formula & space group & theory & bulk modulus B$_0$ [GPa] & measured \\
\hline
cubic Fe$_2$VGa intermetallic & Fm$\bar{3}$m & LDA & 268 & - \\
InMoO3 & P21/m & r²SCAN+U+rVV10 & 90 & - \\
monoclinic scandium chromium vanadium oxide (Sc$_7$CrV$_8$O$_{32}$) & C2 & r2SCAN & 156 & - \\
monoclinic barium manganese oxide (Ba$_2$MnO$_3$) & C2/c & r²SCAN+U & 75 & - \\
Zn2Rh3Er & P-3m1, No. 164 & r2SCAN & 162 & - \\
YB6 & Pm-3m & r²SCAN+rVV10 & 181 & bulk modulus 165.9 GPa (cubic CaB6-type, 300 K, synchrotron X-ray diffraction in diamond anvil cell) \\
triclinic ZrCd$_7$Sn$_8$Sb$_8$As$_8$ & P1 & r²SCAN+rVV10 & 50 & - \\
Sr2CaRh & Pnma & r2SCAN & 26 & - \\